First-principles data

compound  symmetry  system  method  remark  result  experiment
BiAlS3  P21/m  -  MACE-MPA-0 (machine-learned potential)  -  formation energy -0.68 eV/atom  -
NaAg4Cl5  I4/mmm, no. 139  -  LDA  -  theoretical bandgap energy 0.75 eV  -
SnSi4Ge2C  Pm, no. 6  under biaxial strain of +1% in the (001) plane  PET-OMAD-S (machine-learned potential)  without LO-TO splitting  top zone-centre optical mode 727 1/cm  -
PbGe3  Cmcm, no. 63  -  PBEsol  -  average volume per atom 27.1 Å³/atom  -
CaYSb  P4/nmm, no. 129  same cell size and shape as CaScSb  HSE12s  -  density of states within about 0.2 eV of the Fermi energy 0.287 states/eV per atom  -
CsRbInGaO4  I-4, no. 82  -  PBEsol  -  theoretical minimum direct band gap 2.382 eV  -
pucherite (BVO)  -  -  r²SCAN  -  average volume per atom 13.3 Å³/atom  volume 13.44 Å³/atom (diffraction)
MoPtAl2  P4/mmm, no. 123  -  PBEsol  -  density of states within about 0.2 eV of the Fermi energy 0.660 states/eV per atom; average band velocity magnitude at E_F 3.607 10⁵ m/s; G_H 66.35 GPa; Hill Young's modulus E_H 178.7 GPa; elastic stiffness constant C11 280.9 GPa; elastic stiffness constant C12 134.8 GPa  -
Ag5SnSb  P4/mmm  -  PET-OMat-S (machine-learned potential)  doubtful: it relaxed to a cell whose proportions differ from the given one's by over 8%  G_H 13.93 GPa; Hill Young's modulus E_H 39.09 GPa; elastic stiffness constant C11 80.62 GPa; elastic stiffness constant C12 53.33 GPa; elastic stiffness constant C13 66.71 GPa; elastic stiffness constant C33 80.69 GPa  -
CN  Pnnm, no. 58  under biaxial strain of -4.5% in the (010) plane  HISS  -  average volume per atom 5.6 Å³/atom  -
Ga2SeS  P2/m  -  HSE06  -  lowest Γ-point phonon frequency excluding acoustic modes (imaginary reported as negative) 58.88 1/cm  -
LuFClI  R3m  -  rVV10  -  G_H 15.71 GPa; Hill Young's modulus E_H 41.03 GPa; elastic stiffness constant C11 100.2 GPa; elastic stiffness constant C12 51.50 GPa; elastic stiffness constant C13 11.23 GPa  -